orthorhombic intermetallic YSc2Ir (space group Pnma) was studied in r²SCAN, where its maximum local magnetic moment equals 0.05 μB, its saturation magnetization equals 0.03 T and its absolute DOS spin polarization at E_F equals 11 %. trigonal potassium rhenium fluoride (K2ReF6) (space group P-3m1) was studied in r²SCAN+rVV10, where its maximum local magnetic moment equals 1.46 μB, its saturation magnetization equals 0.00 T and its energy of the lowest non-ferromagnetic order relative to the ferromagnetic state equals -2 meV per magnetic atom. hexagonal protactinium ruthenium boride (PaRu3B2) (space group P6/mmm) was studied in r²SCAN (remark: the magnetic order is undecided), where its maximum local magnetic moment equals 0.48 μB, its saturation magnetization equals 0.09 T, its absolute DOS spin polarization at E_F equals 33 % and its energy of the lowest non-ferromagnetic order relative to the ferromagnetic state equals 1.2 meV per magnetic atom. trigonal LiMn4AsS3 (space group P3m1) was studied in r²SCAN, where its maximum local magnetic moment equals 4.18 μB, its saturation magnetization equals 0.00 T and its energy of the lowest non-ferromagnetic order relative to the ferromagnetic state equals -175 meV per magnetic atom. lithiated spinel LiTiO2 was studied in r²SCAN, where its maximum local magnetic moment equals 0.57 μB, its saturation magnetization equals 0.03 T, its absolute DOS spin polarization at E_F equals 14 % and its energy of the lowest non-ferromagnetic order relative to the ferromagnetic state equals -8 meV per magnetic atom. Within r²SCAN, tetragonal intermetallic Ho3Hg (space group I-4) (remark: 4f moments left out; the magnetic order is undecided) is found to have a maximum local magnetic moment of 0.11 μB, a saturation magnetization of 0.07 T, an absolute DOS spin polarization at E_F of 19 % and an energy of the lowest non-ferromagnetic order relative to the ferromagnetic state of 14 meV per magnetic atom. In the lab, FeCr2S4 (Fd-3m) shows an ordered moment of 4.2 μB (for Fe, at 4.2 K, by neutron diffraction, on a powder). In the lab, FeCr2S4 (spinel, Fd-3m) shows a saturation moment per atom of 0.214 μB. Within PBE, trigonal iron chromium sulfide (FeCr2S4) (space group P-3m1) is found to have a maximum local magnetic moment of 2.75 μB, a saturation magnetization of 0.19 T, an absolute DOS spin polarization at E_F of 95 % and an energy of the lowest non-ferromagnetic order relative to the ferromagnetic state of -193 meV per magnetic atom. Within r²SCAN, tetragonal lithium silver iridium oxide (Li2Ag2IrO4) (space group P4_2/m) is found to have a maximum local magnetic moment of 1.08 μB, a saturation magnetization of 0.00 T and an energy of the lowest non-ferromagnetic order relative to the ferromagnetic state of -47 meV per magnetic atom.